Simulation summary

rutile MgF2 [P42/mnm] by optB88-vdW => B0 99 GPa; vs experiment: bulk modulus 101.9 GPa (adiabatic)
MgO [Fm-3m], on the r2SCAN structure by r2SCAN with independent particles and G0W0's gap => optical dielectric constant 2.65; vs experiment: electronic permittivity 2.94 (rocksalt)
PbFeO(BO3) [Pnma] by r²SCAN => mean atomic volume 12.6 Å³/atom; vs experiment: volume 12.39 Å³/atom (293 K, diffraction)
MnP-type CoP by HSE06+D3 => spin moment of cobalt 0.38 μB
NiAs-type PtPb by OFR2 => ΔEf -0.29 eV per atom; vs experiment: formation enthalpy -69.39 kJ/mol (high-temperature direct synthesis calorimetry)
scheelite-type PbMoO4 by HSEsol => c33 102 GPa, c44 27.3 GPa, c66 41.7 GPa; vs experiment: C33 92 GPa (wulfenite, 298 K), C44 26.4 GPa (wulfenite, single crystal, 298 K), C66 33.7 GPa (wulfenite, 298 K)
rutile-type RuO2 by AM05 => spin moment of ruthenium 0.00 μB
Magnéli phase Ti4O7 by revTPSS => ΔEf -3.02 eV per atom; vs experiment: formation enthalpy -3389.6 kJ/mol (298 K)
A15 Cr3Ga by GGA-PBEsol => unit-cell edge length a 4.536 Å; vs experiment: a = 4.645 Å (Cr3Si type)
L12 Ni3Si by HSE06+D3 => magnetization M 0.04 μB/atom
SrAuSi3 [I4mm] by optB88-vdW => sound velocity, longitudinal 4.60 km s⁻¹, transverse sound velocity vt 2.46 km s⁻¹, Debye temperature θD 301 K; vs experiment: Debye temperature 410 K (polycrystal, calorimetric, low-temperature specific heat)
CrAs [Pnma] by rVV10 => spin moment of chromium 2.13 μB, spin moment of arsenic 0.01 μB; vs experiment: ordered moment 1.67 μB (MnP type, for Cr, double-helix order)
KAg11V4O16 [Pbca] by PBE0 => mean atomic volume 15.1 Å³/atom
alpha-Cd3P2 [P42/nmc] by rVV10 => unit-cell edge length a 8.903 Å, cell parameter along the c axis 12.523 Å; vs experiment: a = 8.76, c = 12.3 Å (Zn3P2 type)
Tl3VS4 [I-43m] by HSE06, corrected for spin-orbit coupling => calculated min. direct gap 2.65 eV; vs experiment: optical gap 1.8 eV (optical transmittance edge)
Bi2Ga4O9 [Pbam] by HSE => calculated min. direct gap 4.39 eV; vs experiment: band gap 2.75 eV (powder)
h-LuMnO3 [P6_3cm] by r2SCANh => ΔEf -3.04 eV per atom
CrCl2 [Pnnm] by HSE06+D3 (remark: D3 may have made this false) => calculated min. direct gap 3.52 eV
GaN by PBE0 => unit-cell edge length a 3.184 Å, cell parameter along the c axis 5.176 Å; vs experiment: a = 3.189, c = 5.186 Å (hexagonal)
MgBr2 [P-3m1] by LAK => ΔEf -1.65 eV per atom; vs experiment: formation enthalpy -123.7 kcal/mol (CdI2 type, 298 K)
CsCl-type TmAu [Pm-3m] by optB88-vdW => unit-cell edge length a 3.538 Å; vs experiment: a = 3.516 Å (CsCl type, 298 K)
La3CuGeSe7 [P63], on the r2SCAN+rVV10 structure by HSE => calculated min. direct gap 2.21 eV; vs experiment: band gap 2.0 eV (hexagonal, approximate value)
yttrium aluminum garnet (Y3Al5O12) by GGA-PBEsol => c33 320 GPa, c44 107 GPa, c66 107 GPa; vs experiment: C44 115 GPa (cubic)
alpha-NiS [P6_3/mmc] by r2SCAN+rVV10 (remark: in its own antiferromagnetic order) => magnetization M 0.00 μB/atom